DFT results

We ran r2SCAN+rVV10 on platinum indium antimonide (Pt7InSb2) (I4/mmm) and found that its photon-energy span of the hyperbolic band is 0.00 eV, its CIE 1976 a,b chroma is 5, its L* is 83, its CIELAB red–green component is 1, its color coordinate b* is 5 and its smallest principal value of ħω_p is 4.79 eV.
We ran Boltzmann equation in r2SCAN on lithium lead indium oxide (LiPbInO4) (Imma) and found that its proportion of κ_L due to wave-like phonon tunnelling at 300 K (Boltzmann equation, r2SCAN) is 4.45 %, its lattice thermal conductivity anisotropy ratio κ_max/κ_min at 300 K (BTE, r2SCAN) is 1.10, its r2SCAN BTE phonon thermal conductivity κ_ph in the direction of poorest heat conduction at 300 K is 7.47 W/m·K, its average frequency-normalised phonon linewidth at 300 K (Boltzmann transport, r2SCAN) is 2.92 % and its r²SCAN-calculated mean κ_ph at 300 K is 7.89 W/m·K.
When Ba3Lu4O9 (R3) is calculated with r2SCAN, the optical dielectric constant is 4.01, the lowest optical phonon frequency at Γ is 34 cm^-1, the highest Γ-point phonon frequency including LO–TO splitting is 685 cm^-1, the wavenumber of the lowest infrared-active vibration is 34 cm^-1 and the birefringence in the static limit is 2.27.
When strontium tin sulfide (Sr2SnS4) (Pnma) is calculated with HSE06, the theoretical electronic band gap is 3.60 eV.
When the (010) surface plane of calcium niobium oxide (Ca2Nb2O7) (Cmcm) is calculated with r2SCAN (remark: perhaps lowered by a distortion), the specific surface energy is 0.80 J/m².
We ran an optimally tuned hybrid (PBE-based) on yttrium zirconium oxide (Y2ZrO5) (C2/c) and found that its tuned short-range exact-exchange mixing parameter is 25.4 % and its second central moment of the Wannier function used in the tuning procedure is 1.18 Å².
In experiments on Ga2Te2Se (defect zincblende, vacancies without long-range order, F-43m), the band gap is 1.27 eV (optical transmission and reflectance). When Ga2Te2Se (Cc) is calculated with HSE06, the theoretical lowest direct bandgap is 1.94 eV.
When ordered ZnSe0.5S0.5 (R3m) is calculated with r2SCAN, the LTC in the direction of easiest heat flow at 300 K from the phonon Boltzmann equation at the r2SCAN level is 17.76 W/m·K and the increase in κ_L from natural abundance to isotopically pure at 300 K in r2SCAN is 5.1 %.